Crystal; Symmetry; Case; Method; Remark; Result; experiment
MgZnSi2N4; Pc; at 5 GPa; LDA; -; electron effective mass m* 0.36 m₀; -
ordered Sn₀.₂₅Si₀.₂₅Ge₀.₅; P3m1, no. 156; (0001)-plane biaxial strain: +0.75%; PBEsol; -; average volume per atom 25.0 Å^3/atom; -
eulytite (bismuth orthosilicate); -; -; LDA; -; average volume per atom 13.9 Å^3/atom; volume 14.28 Å³/atom (diffraction)
ordered Ba₀.₅Sr₀.₅ZrO₃; Amm2, no. 38; (001)-plane biaxial strain: +1.5%; HSE06@PBE; -; calculated Eg 4.98 eV; -
SnZn₄SSe₄; C2/m, no. 12; -; PET-OMat-S (machine-learned potential); -; "G_VRH 20.63 GPa; Young's modulus E in the Hill approximation 52.96 GPa"; -
ordered ZrSe₁.₅S₁.₅; -; two-dimensional crystal, ε_biax = -1% in plane; PET-MAD-S 1.6 (machine-learned potential); -; "total energy per atom referenced to zero strain 1.672 meV per atom; mean in-plane 2D stress (positive = tensile) -1.077 N/m"; -
ordered Mg₀.₂Zn₀.₈S₀.₈Se₀.₂; R3m, no. 160; -; PET-MAD-S 1.6 (machine-learned potential); -; lowest zone-center optical phonon frequency (negative if imaginary) 42.90 1/cm; -
AgCu₃Au₂Sn₂; Amm2, no. 38; -; MACE-MPA-0 (machine-learned potential); -; lowest zone-center optical phonon frequency (negative if imaginary) 33.28 1/cm; -
ordered Ta₀.₅Nb₀.₅Te₂; -; two-dimensional crystal; RPBE; -; work function 4.92 eV; -
Pb₂WO₅; C2/m, no. 12; -; PW91; -; calculated lowest direct bandgap 3.153 eV; Pb2WO5 (C2/c): band gap 3.4 eV (powder, UV/Vis reflectance edge)
InAlO3; R3c; -; GW (G₀W₀@PBE); -; calculated Eg 3.83 eV; -
Mn₆IrNiN₂; Fm3̄m, no. 225; -; SevenNet-l3i5 (machine-learned potential); without LO-TO splitting; highest phonon wavenumber at q = 0 (without LO–TO splitting) 546 1/cm; -